Computed values

Within MACE-MPA-0 (machine-learned potential), CuPt-ordered GaAlAs2 (2 GPa) is found to have a volume of 22.9 Å^3/atom.

Within GGA-PBE, GaIn2BN4 (Pm) is found to have a volume of 12.4 Å^3/atom.

BiSeBr (Pnma) (+0.8% uniaxial strain along [100]) was studied in LDA, where its volume equals 28.4 Å^3/atom.

Zn7GeO8 (#8) was studied in LDA, where its volume equals 10.2 Å^3/atom.

Bi2RuFeO6 (#146) (-3% uniaxial strain parallel to [0001]) was studied in SevenNet-l3i5 (machine-learned potential), where its volume equals 12.6 Å^3/atom.

Cd6S3Se2Te (#156) was studied in GGA-PBE, where its volume equals 28.9 Å^3/atom.

Within GGA-PBE, MoFe2B4 (#71) ((100)-plane biaxial strain: +2.25%) is found to have a volume of 8.5 Å^3/atom. When unstrained MoFe2B4 (Immm) is measured, the volume is 8.47 Å³/atom (diffraction).

Within LAK, Ga3AsSb2 (#119) is found to have a volume of 28.4 Å^3/atom.

Within MACE-MPA-0 (machine-learned potential), ScAlBN3 (#156) is found to have a volume of 10.2 Å^3/atom.

Within AM05, BaAl2ZrO6 (#123) is found to have a volume of 10.5 Å^3/atom.

SrSnS3 (#62) (+1.5% uniaxial strain parallel to [100]) was studied in MACE-MPA-0 (machine-learned potential), where its volume equals 23.5 Å^3/atom.

Within SevenNet-0 (machine-learned potential), GeSi2N4 (#6) (10 GPa) is found to have a volume of 10.8 Å^3/atom.

Within GGA-PBEsol, MnZnS2 (Cm) (-2% biaxial strain in the (010) plane) is found to have a volume of 19.1 Å^3/atom.

Within GGA-PBE, SnSi2O6 (#21) is found to have a volume of 16.6 Å^3/atom.

Rb2Zn3GeAs4 (#21) ((001)-plane biaxial strain: -1%) was studied in PET-MAD-S 1.6 (machine-learned potential), where its volume equals 24.5 Å^3/atom.

Ba2HfZrO6 (#123) was studied in GGA-PBEsol, where its volume equals 14.4 Å^3/atom.

Within GGA-PBE, C15 ZrZn2 (Fd-3m) is found to have a volume of 16.9 Å^3/atom. Experimentally, it has a volume of 16.86 Å³/atom (diffraction).

Nb2O5 (Pmmn) was studied in LDA, where its volume equals 13.6 Å^3/atom. As measured, Nb2O5 (C2/c) has a volume of 11.91 Å³/atom (diffraction).

InAl2P3 (Cm) was studied in GFN1-xTB (tight binding), where its volume equals 23.0 Å^3/atom.

Ga2AlAs2Sb (#156) was studied in r²SCAN, where its volume equals 24.8 Å^3/atom.

Rb4HCl3 (P4/mmm) (-0.5% biaxial strain in the (100) plane) was studied in GGA-PBE, where its volume equals 35.4 Å^3/atom.

Within rigid-ion Morse (force field), Cu2O (#224) ((110)-plane biaxial strain: +1.6%) is found to have a volume of 13.1 Å^3/atom. Experimentally, unstrained Cu2O (Pn-3m) has a volume of 12.97 Å³/atom (diffraction).

Within GGA-PBEsol, MgZn (Pm-3m) is found to have a volume of 17.3 Å^3/atom.

Within PET-OMAD-S+D3(BJ) (machine-learned potential), Hf3Si3N8 (Imm2) is found to have a volume of 10.8 Å^3/atom.

Al3PAs2 (#119) was studied in MACE-MPA-0 (machine-learned potential), where its volume equals 22.4 Å^3/atom.

Ti3MoSi4 (#47) ((010)-plane biaxial strain: -0.75%) was studied in GGA-PBEsol, where its volume equals 14.0 Å^3/atom.

Within PBE+D3(BJ), AlB5N4P2 (#156) is found to have a volume of 10.9 Å^3/atom.

Within GGA-PBE, Sn3SiO8 (Pmmm) (-2% biaxial strain in the (010) plane) is found to have a volume of 11.1 Å^3/atom.

Within vdW-DF-cx, cubic ZrO2 (#225) is found to have a volume of 11.0 Å^3/atom. In experiments on it, the volume is 11.34 Å³/atom (diffraction).

Within GGA-PBE, Cd4HgZnS6 (#8) (1 GPa) is found to have a volume of 24.7 Å^3/atom.

Within GGA-PBEsol, HfZrO4 (#119) is found to have a volume of 14.0 Å^3/atom.

Within GGA-PBEsol, HfZrNb2O8 (#38) ((001)-plane biaxial strain: -2%) is found to have a volume of 10.3 Å^3/atom.